DFT results

HfZrO4 [P-4m2] (+0.5% biaxial strain in the (110) plane) was studied in GGA-PBE, where its computed min. direct gap equals 4.302 eV.

Within HSE06@PBE, La2Si3O9 [P63/m] is found to have a computed min. direct gap of 7.051 eV.

Within SCAN, triclinic Hf3ZrO8 [P1] (-1.5% biaxial strain in the (001) plane) is found to have a computed min. direct gap of 4.859 eV.

Within HSE06@PBE, Al3TaO7 [Cmmm] is found to have a computed min. direct gap of 3.164 eV.

Within LDA (VWN), trigonal Ge2SbBiS5 [P3m1] is found to have a computed min. direct gap of 0.445 eV.

Within HSE03, monoclinic SnSiO4 [P2] (-1% biaxial strain in the (001) plane) is found to have a computed min. direct gap of 4.253 eV.

Within GW (G0W0 from PBE), tetragonal yttrium tantalate [P-4m2] (at 3 GPa) is found to have a computed min. direct gap of 4.059 eV. Measurements on YTaO4 (C2/c) at ambient pressure find a band gap of 5.0 eV (transmittance).

Within PW91, tetragonal Rb3TaSe4 [I-42m] (on the lattice of Rb3VSe4) is found to have a computed min. direct gap of 2.332 eV.

orthorhombic Cd2HgS3 [Imm2] (-2.25% biaxial strain in the (001) plane) was studied in HSE06@PBE, where its computed min. direct gap equals 1.420 eV.

Within GW (G0W0 from LDA), hexagonal aluminum arsenide [P63mc] (on the lattice of AlP) is found to have a computed min. direct gap of 2.700 eV. Experimentally, unstrained AlAs (F-43m) has a smallest direct gap of 3.13 eV (Γ point).

Within GLLB-SC, cubic BaSnO3 [Pm-3m] (-0.5% uniaxial strain along [001]) is found to have a computed min. direct gap of 2.728 eV. When unstrained BaSnO3 (cubic perovskite, Pm-3m) is measured, the smallest direct gap is 3.5 eV (approximate).

Within HSEsol, rhombohedral CSn3O8 [R3m] (on the lattice of CTi3O8) is found to have a computed min. direct gap of 2.389 eV.

zinc-blende GaAs [F-43m] was studied in GGA-PBE, where its computed min. direct gap equals 0.491 eV. Experimentally, it has a band gap of 1.43 eV (zincblende).

tetragonal LiTlBr2 [P4/mmm] was studied in GGA-PBE, where its computed min. direct gap equals 2.009 eV.

Within HSE, trigonal PbTiBr6 [P312] is found to have a computed min. direct gap of 2.374 eV.

Within GW (G0W0 from PBE), ZrGeO4 [Pmn21] is found to have a computed min. direct gap of 3.367 eV.

tetragonal Al2PAs [P-4m2] (+2% uniaxial strain along [110], other dimensions held) was studied in GW (G0W0 from PBEsol), where its computed min. direct gap equals 2.006 eV.

monoclinic Bi2Sb2S3Te3 [Cm] (-1% biaxial strain in the (010) plane) was studied in PBE+D3(BJ), where its computed min. direct gap equals 0.403 eV.

Within GGA-PBE, rhombohedral LiAgTaNbO6 [R3] (on the lattice of NaLiTaNbO6) is found to have a computed min. direct gap of 2.247 eV.

cubic aluminum antimonide was studied in GW (G0W0 from PBE), where its computed min. direct gap equals 2.331 eV. Measurements on it find a smallest direct gap of 2.27 eV (300 K).

Within PBE0@PBE, LiNbO3 [C2/m] (-0.5% uniaxial strain along [010]) is found to have a computed min. direct gap of 6.428 eV. Measurements on unstrained LiNbO3 (R3c) find a smallest direct gap of 3.9 eV (single crystal, 298 K, direct transition).

orthorhombic cesium lead bromide (-2.4% biaxial strain in the (001) plane) was studied in PBE0, where its computed min. direct gap equals 4.555 eV.

Within HSE, B1 magnesium oxide is found to have a computed min. direct gap of 6.203 eV. As measured, MgO (Fm-3m) has a band gap of 7.8 eV (rock-salt, approximate).

A two-dimensional crystal of Pb2SSe was studied in WC, where its computed min. direct gap equals 1.269 eV.

cubic perovskite CaHfO3 [Pm-3m] (at 9 GPa) was studied in GW (G0W0 from LDA), where its computed min. direct gap equals 6.216 eV.

rhombohedral phosphorus triiodide [R-3] was studied in HSE, where its computed min. direct gap equals 2.860 eV.

Within HSE, Pb2ZrTiO6 [P4/mmm] is found to have a computed min. direct gap of 2.830 eV.

Within GW (G0W0 from LDA), wurtzite boron arsenide is found to have a computed min. direct gap of 2.815 eV. In experiments on BAs (zinc blende, F-43m), the smallest direct gap is 4.12 eV (300 K, spectroscopic ellipsometry).

hexagonal Sc2LuAlO6 [P-6m2] (at 16 GPa) was studied in r²SCAN, where its computed min. direct gap equals 4.220 eV.

Within LAK, monoclinic InGaAl2P4 [Pm] (+6.75% shear strain between [001] and [100]) is found to have a computed min. direct gap of 2.078 eV.

rhombohedral bismuth ferrite [R3c] (at 5 GPa) was studied in HSE, where its computed min. direct gap equals 3.437 eV and its highest spin magnetic moment among all atomic sites equals 3.891 μ_B. As measured, BiFeO3 (R3c) has an ordered moment of 3.9 μB (for Fe, give or take 0.2, including the spin that spreads onto neighbouring oxygen, at 5 K, by inelastic neutron scattering, on a single crystal).

Ge3Si [P3m1] was studied in GW (G0W0 from PBE) (remark: doubtful: the step to a band edge, which was taken from another method's bands, may not hold here), where its computed min. direct gap equals 0.709 eV.